Simulation summary

AlCu2InO4 (10-10) (P-3m1) (13.3 Å thick) was studied in r²SCAN+rVV10, where its theoretical direct band gap equals 1.017 eV.

IrPtSi2 (010) (Pmc21) (12.0 Å thick) was studied in optB88-vdW, where its work function φ equals 4.78 eV.

Within DFT (PBE), N2TaW (11-20) (P-6m2) (8.7 Å thick) is found to have a surface energy σ of 2.04 J/m2.

Within DFT-LDA, NaLiC2 (Imm2) is found to have an average high-frequency dielectric constant of 2.853 and a mean long-wavelength refractive index of 1.689.

Within DFT-LDA, Al12As8PSb3 (Cm) (remark: doubtful: it includes the strain energy of another functional's geometry) is found to have a ΔHf of -0.40 eV atom⁻¹.

potassium germanium fluoride (10-10) (P-3m1) (4.9 Å thick) was studied in DFT (PBEsol), where its electron affinity (EA) equals 1.22 eV.

AlC2V (11-20) (R3m) (9.8 Å thick) was studied in r2SCAN meta-GGA (remark: doubtful: it includes the strain energy of another functional's geometry), where its surface energy σ equals 2.20 J/m2.

A two-dimensional (2D) nanosheet of HfNbSe4 (P2/m) (1-layer) was studied in DFT (PBEsol), where its theoretical band gap equals 0.00 eV.

Within BLYP, an As dopant on an O site (As_O) (next to 1 Si and 2 Ti) in titanium orthosilicate (Pmn21) (with 12.5% arsenic) is found to have a M_tot per cell of 1 μB and a highest spin magnetic moment among all atomic sites of 0.399 μB.

Within HSE06 hybrid DFT, a (110)-oriented film of indium monoantimonide (approx. thickness 9 Å, P instead of the outermost Sb) is found to have a theoretical direct band gap of 0.968 eV.

AlAsGaN (11-20) (P3m1) (7.0 Å thick) was studied in DFT-LDA, where its electron affinity (EA) equals 4.20 eV.

TaSnSe2S2 (Pm) was studied in PBE+D3(BJ), where its ΔHf equals -0.68 eV atom⁻¹.

Within rev-vdW-DF2, Ti2W3 (C2/m) is found to have a D(E) averaged from about 0.2 eV below to about 0.2 eV above EF of 1.111 states/eV per atom.

When bulk InS (orthorhombic, Pnnm) is measured, the band gap is 1.9 eV. Within HSEsol, a two-dimensional (2D) nanosheet of indium(II) sulfide (P63/mmc) (3 monolayers) is found to have a theoretical band gap of 1.97 eV.

Experiment gives Ca3GeO (Imma) a band gap of 0.8 eV (powder, diffuse reflectance). cubic inverse perovskite Ca3GeO was studied in HSE06 hybrid DFT, where its theoretical band gap equals 0.48 eV.

ordered ZrBr1.5Cl2.5 (P1) was studied in TPSS (remark: doubtful), where its electron band mass equals 3.16 m₀.

Within DFT (PBEsol), B substituting for Si in alpha-cristobalite SiO2 (P41212) (1 in 8) (remark: doubtful: it includes the strain energy of another functional's geometry) is found to have a substitution energy of 3.61 eV.

Within r2SCAN meta-GGA, As substituting for Si in MnP-type IrSi (Pnma) (1 in 16) (remark: doubtful: it includes the strain energy of another functional's geometry) is found to have a substitution energy of 0.87 eV.

The (100) surface of ε-Cu3Sb (Pmmn) (6.4 Å film) was studied in PW91, where its work function φ equals 4.38 eV.

N3NbTa2 (P-62c) was studied in DFT (PBE) (remark: without LO-TO splitting), where its highest phonon wavenumber at q = 0 (without LO–TO splitting) equals 666 1/cm.

Neutral antisite Co on the Al sublattice (Co_Al) in AlCo4Ti (F-43m) (24-atom simulation cell, with respect to the elemental phases) was studied in SevenNet-l3i5 (machine-learned potential), where its defect formation enthalpy ΔHf equals 1.84 eV.

When Ag (Fm-3m) is measured, the work function is 4.52 eV. Within MS2, 2H-metallic silver (0001) (7.1 Å thick) (remark: doubtful: the k-mesh, or the interpolation on it, may be too coarse) is found to have a work function φ of 4.54 eV.

Within revPBE+D3(BJ), ordered CdS0.25Se0.75 (010) (Cm) (4.3 Å thick) (remark: doubtful: it includes the strain energy of another functional's geometry) is found to have a surface energy σ of 0.56 J/m2.

Experimentally, NbO (Pm-3m) has a = 4.211 Å (cubic). niobium(II) oxide (Pm-3m) was studied in r2SCAN meta-GGA, where its length of lattice vector a equals 4.217 Å.

The (010) surface of Ta2AsP (Imm2) (10.2 Å film) was studied in DFT (PBE), where its work function φ equals 4.42 eV.

When ZnS (P63mc) is measured, a = 3.811, c = 6.234 Å (wurtzite, artificial material, X-ray diffraction) and the density is 4.09 g/cm³ (wurtzite 2H, X-ray density). Within DFT (PBEsol), hexagonal zinc monosulfide is found to have a length of lattice vector a of 3.781 Å, a unit-cell parameter c of 6.206 Å, a density ρ of 4.212 g/cc, a mean distance to the closest neighbouring atom of 2.318 Å and a shortest interatomic distance of 2.318 Å.

ordered Cs0.5Na0.5F (R-3m) was studied in DFT (PBE), where its volume per atom equals 20.1 Å^3/atom.

MgO3Zn2 (Cm) was studied in DFT (PBE), where its volume per atom equals 12.5 Å^3/atom.

AlN3Sc2 (001) (I4/mmm) (13.1 Å thick) was studied in r2SCAN meta-GGA, where its mean distance to the closest neighbouring atom equals 2.059 Å, its slab thickness d between the centres of the outermost atoms equals 10.64 Å and its shortest interatomic distance equals 2.017 Å.

A Ta dopant on a Zr site (Ta_Zr) in F6NbZr (Fm-3m) (substituted fraction x = 1/4) was studied in r2SCAN meta-GGA (remark: doubtful), where its D(E) averaged from about 0.4 eV below to about 0.4 eV above EF equals 0.812 states/eV per atom.

Within PBE+D3(BJ), a two-dimensional (2D) nanosheet of CdGeI4 (Pm) (2 monolayers) is found to have a theoretical band gap of 1.89 eV.

Experiment gives CdO (Fm-3m) a mean surface energy of 0.5 J/m² (rough surface enthalpy from heat of dissolution of powder, heat of solution calorimetry). The (110) surface of CdO (F-43m) (10.7 Å film) was studied in DFT-LDA (remark: doubtful: it includes the strain energy of another functional's geometry), where its surface energy σ equals 0.92 J/m2.